## LaYO3 (P3m1), (11-20) surface, 5.7 Å film
HSE06@PBE results
IP: 5.02 eV

## RuIr (P-6m2), (11-20) surface, 5.4 Å film
PBE results
remark: doubtful: it includes the strain energy of another functional's geometry
surface energy σ: 3.36 J/m2

## Ti2HfCN2 (Imm2), molybdenum-on-titanium substitution (site 2 of 2), 1 in every 10 substituted
PBEsol results
energy of substitution: 2.46 eV

## Li2CaSiO4(100) surface (I-42m), t_film = 5.0 Å
r²SCAN results
IP: 6.83 eV

## CSi3(11-20) surface (R3m), t_film = 10.0 Å
PBE results
remark: doubtful: it includes the strain energy of another functional's geometry
surface energy σ: 0.79 J/m2

## wurtzite CuCl(10-10) surface (P6_3mc), t_film = 12.9 Å
PBEsol results
computed direct band gap: 1.120 eV
observed: bulk CuCl (F-43m): band gap 3.4 eV (direct)

## antiferrodistortive SrTiO3(100) surface, t_film = 8.2 Å
rev-vdW-DF2 results
IP: 6.38 eV
observed: SrTiO3 (cubic perovskite, Pm-3m): ionisation energy 7.5 eV ((001) face, photoelectron spectroscopy)

## Mg4CdZnO6 (P-3m1), lithium-on-zinc substitution, 1 in every 4 substituted
PET-OMat-S (machine-learned potential) results
energy of substitution: -0.67 eV

## TaMoC2(100) surface (Imm2), t_film = 7.4 Å
PBEsol results
electronic DOS in a window of about ±0.2 eV centered on the Fermi energy: 0.698 states/eV per atom

## tetragonal TlInSe2 (I4/mcm)
r²SCAN results
computed maximum bandgap in the neighbourhood of the Fermi energy: 0.870 eV
computed energy gap between occupied and unoccupied states: 0.870 eV
observed: band gap 1.12 eV (thermal gap from electrical transport)

## InGa2Al3N6 (P3m1), neutral native indium interstitial, 36-atom cell, chemical potentials of the pure elements
PBEsol results
E_f: 6.71 eV

## Ge2SiN4 (P2_1/m), neutral silicon antisite on the germanium site (site 1 of 2), supercell of 28 atoms
r²SCAN results
mean outward relaxation of the nearest neighbours around the defect: -0.078 Å
max. displacement of host atoms: 0.084 Å

## ordered WS1.5Se0.5 (P2/m), 2D sheet, 1L
PBE+D3(BJ) results
remark: doubtful
electron affinity: 3.48 eV

## ordered Hf0.5Ti0.5Si2 (Amm2), tantalum-on-hafnium substitution, 1 in every 9 substituted
r²SCAN results
electronic DOS in a window of about ±0.4 eV centered on the Fermi energy: 0.259 states/eV per atom

## FeCoNi2 (Pmm2)
PBE results
incompressibility: 193 GPa

## w-AlN, selenium-on-nitrogen substitution, 1-in-18 doping, with +0.75% equibiaxial strain parallel to (0001)
PBE+D4 results
remark: doubtful
total magnetization of the cell: 0.000 μB
highest spin moment of any atom: 0.000 μB